Computed values

Crystal & Space group & Case & Theory & Remark & Mean atomic volume [Å3/atom] & measured \\
\hline
ScTi2InC & P4/mmm & - & optB88-vdW & - & 16.4 & - \\
Mg2CdZnSe4 & P-4m2 & +1% biaxial strain in the (110) plane & PBEsol & - & 25.8 & - \\
hafnium diselenide (HfSe2) & R-3m & under 0.5 GPa & PET-OMat-S+D3(BJ) (machine-learned potential) & - & 24.5 & - \\
Pd8TeS & P-4 & -1.6% biaxial strain parallel to (001) & CHGNet 0.3.0 (machine-learned potential) & - & 16.3 & - \\
HfZrMn4 & F-43m & -0.5% uniaxial strain along [110] & PBEsol & - & 13.7 & - \\
Al3P2As & Imm2 & +1.5% biaxial strain parallel to (100) & r2SCAN & - & 21.7 & - \\
RhAl3 & C2/c & - & HSE06 & - & 14.6 & - \\
BaPtIrGe2 & I-4m2 & - & LDA & - & 20.7 & - \\
Mo3Bi & Pm-3n & - & SCAN+rVV10 & - & 17.1 & - \\
CoAlSi & P21/m & under 9 GPa & PBEsol & - & 12.7 & - \\
Ge2Si & Imm2 & - & PBEsol & - & 21.8 & - \\
bismuth oxysulfide (Bi2O2S) & Pnnm & under 8 GPa & r2SCAN & - & 16.5 & - \\
Hf2CdN & Cmcm & - & PBEsol & - & 16.0 & - \\
K2AgIrH6 & P-3m1 & - & r2SCAN-L & - & 15.0 & - \\
Zr3PtCu2Al3 & P-62m & - & HSE06 & - & 17.0 & - \\
Ag2B2SeTe3 & C2 & -1.5% biaxial strain parallel to (001) & PBEsol & - & 21.6 & - \\
FeGa & Cmcm & - & LDA & not the ground state & 11.9 & FeGa (R-3m): volume 13.33 Å³/atom (diffraction) \\
Sr2AuN & R-3m & - & PBEsol & - & 23.3 & Sr2AuN (Cmcm): volume 23.61 Å³/atom (diffraction) \\
ZrRuIrIn & I-4m2 & - & HSE06 & - & 16.7 & - \\
SrNi4O8 & R-3m & - & r2SCAN & - & 12.7 & - \\
Ag4In3SnSb4 & Pm & - & PET-OMAD-S (machine-learned potential) & - & 22.7 & - \\
NaLiZnSiSe4 & Pc & - & r2SCAN & - & 24.9 & - \\
Hf2MoPt & Fm-3m & - & PBEsol & - & 17.3 & - \\
Si3Ge7 & R3m & -2% biaxial strain parallel to (0001) & PBEsol & - & 21.2 & - \\